Calculations on TiWCS in P-6m2 with PBEsol yield a V/N of 12.3 Å³ per atom. With optB88-vdW, we obtain for monoclinic ordered Sc0.5In0.5N in C2/m, monoclinic (remark: doubtful) a hole effective mass (harmonic mean over directions) of 0.623 m₀. Calculations on ZrPtS4 in P2/m with RPBE yield a computed E_gap of 0.59 eV. With r2SCAN, we obtain for orthorhombic NbTi3O8 in Pmm2, orthorhombic (+3% biaxial strain in the (100) plane) a V/N of 18.1 Å³ per atom. Calculations on monoclinic GaAl2N3 in Cm, monoclinic (+2% uniaxial strain along [100]) with HSE06@PBE yield a computed E_gap of 4.31 eV. In the lab, GaAl2N3 (alloy, P63mc) shows a band gap of 4.87 eV (film, optical transmittance and reflectance). Calculations on rhombohedral RbO3Br in R3m, rhombohedral with r2SCAN yield a min. optical phonon freq. at Γ (imag. as negative) of 78.66 1/cm. With rev-vdW-DF2, we obtain for alpha-germanium monoselenide (-1.5% uniaxial strain along [001]) a V/N of 23.5 Å³ per atom. In the lab, unstrained GeSe (Pnma) shows a volume of 22.91 Å³/atom (diffraction). With HSE06@PBE, we obtain for tetragonal Cs2PbZnBr6 in I4/m, tetragonal a computed E_gap of 2.66 eV. Calculations on CuAu-ordered GaAlAs2 in P-4m2 (-1% biaxial strain in the (001) plane) with LDA yield a conduction-band effective mass of 0.15 m₀. Calculations on MoCoNiSi3 in R3m (+1.6% biaxial strain in the (0001) plane) with PET-OMAD-S (machine-learned potential) yield a V/N of 13.5 Å³ per atom. With AM05, we obtain for BiFe2AlO6 in R3 a maximum spin magnetic moment on a single atom of 3.656 Bohr magnetons. With r2SCAN+D3(BJ), we obtain for TeBr2 in P42/mnm (at 4 GPa) a computed E_gap of 0.35 eV. With PBE+D3(BJ), we obtain for trigonal In2Ga6Se5S3 in P3m1, trigonal (-2.25% biaxial strain in the (0001) plane, other dimensions held) an energy relative to the unstrained structure of 9.998 meV/atom and a direction-averaged in-plane stress σip (positive for tension) of -2.881 GPa. Calculations on hexagonal silicon dioxide in P6_322, hexagonal with PBEsol yield a formation energy per atom of -2.69 eV per atom. Measurements on SiO2 (α-quartz, P3121) find a formation enthalpy of -217 kcal/mol. With PBEsol, we obtain for monoclinic aluminium oxide in C2/c, monoclinic a min. optical phonon freq. at Γ (imag. as negative) of 189.7 1/cm, a direction-averaged optical dielectric constant of 2.721 and an orientationally averaged refractive index in the long-wavelength limit of 1.650. When Al2O3 (phase not stated) is measured, the electronic permittivity is 3.1 and the refractive index is 1.76 (mean index). Calculations on cubic lanthanum aluminum oxide (-1% biaxial strain in the (111) plane) with r2SCAN yield a computed min. direct gap of 4.104 eV. When unstrained LaAlO3 (R-3c) is measured, the band gap is 5.6 eV (single crystal, optical measurement). With r2SCAN, we obtain for KYCrO4 in Pbcm a magnetization M of 0.00 μ_B/atom. Calculations on CsTlCl3 in Fm-3m (-1% uniaxial strain along [111]) with PET-OMAD-S (machine-learned potential) yield an energy relative to the unstrained structure of 0.059 meV/atom and a tension-positive uniaxial stress of -0.073 GPa. Calculations on hexagonal ordered Pd2Si0.25Ge0.75 in P-6m2, hexagonal (on the lattice of Ni8SiGe3) with PBE yield a mean density of states in a window of roughly ±0.4 eV centred on EF of 0.335 states/eV per atom. Calculations on rhombohedral RuCo2NiSi8 in R3m, rhombohedral (+2.25% biaxial strain in the (0001) plane) with PBE (remark: doubtful) yield an energy relative to the unstrained structure of 11.37 meV/atom. Calculations on ZrNbN2 in P4/mmm (+1% uniaxial strain along [001]) with LAK yield a mean density of states in a window of roughly ±0.2 eV centred on EF of 0.428 states/eV per atom. With r2SCAN, we obtain for orthorhombic ZrNbIr2 in Amm2, orthorhombic a V/N of 17.3 Å³ per atom. Calculations on TiWAl in P-6m2 (at 7.5 GPa) with EAM (force field) yield a V/N of 16.9 Å³ per atom. With HSEsol, we obtain for orthorhombic HfPtSi in Pnma, orthorhombic (+1.5% biaxial strain in the (001) plane) a computed E_gap of 0.00 eV. With PBE, we obtain for tetragonal BaMnSb2 in I4/mmm, tetragonal (-0.75% uniaxial strain along [110]) a maximum spin magnetic moment on a single atom of 3.762 Bohr magnetons, an energy relative to the unstrained structure of 0.398 meV/atom and a tension-positive uniaxial stress of -0.513 GPa. Measurements on BaMnSb2 (I4/mmm) find an ordered moment of 3.95 μB (for Mn, at 4 K, by neutron diffraction, on a single crystal). With r2SCAN, we obtain for tetragonal Sn2GeC in P-4m2, tetragonal (-2% biaxial strain in the (001) plane) a mean density of states in a window of roughly ±0.2 eV centred on EF of 0.132 states/eV per atom, an energy relative to the unstrained structure of 8.130 meV/atom and a direction-averaged in-plane stress σip (positive for tension) of -2.797 GPa. With LDA, we obtain for orthorhombic ordered Ge0.25Si0.75 in Pmn2_1, orthorhombic a V/N of 20.0 Å³ per atom. Calculations on rhombohedral Mn2FeTe3 in R-3c, rhombohedral with revPBE yield a mean density of states in a window of roughly ±0.4 eV centred on EF of 1.020 states/eV per atom, a spin polarization around the Fermi energy of -37.80 % and a maximum spin magnetic moment on a single atom of 3.076 Bohr magnetons. With r2SCAN, we obtain for Sn2Si3 in C2/m (+3.6% shear strain between [001] and [010]) an energy relative to the unstrained structure of 5.609 meV/atom and a shear stress of 1.970 GPa. With PBEsol+D3(BJ)-ATM, we obtain for tetragonal NaMgP in P4/nmm, tetragonal a shear modulus (VRH average) of 26.18 GPa, a polycrystalline Young's modulus (Hill) of 65.40 GPa, an elastic modulus C11 of 95.21 GPa, an elastic modulus C12 of 8.14 GPa and an elastic modulus C13 of 25.23 GPa. Calculations on orthorhombic PtCuGe2 in Pnnm, orthorhombic with LDA yield a mean density of states in a window of roughly ±0.2 eV centred on EF of 0.350 states/eV per atom. Calculations on cubic Li2PdAl in F-43m, cubic with PBE yield a mean density of states in a window of roughly ±0.2 eV centred on EF of 0.367 states/eV per atom and an average vF of 8.464 10⁵ m/s.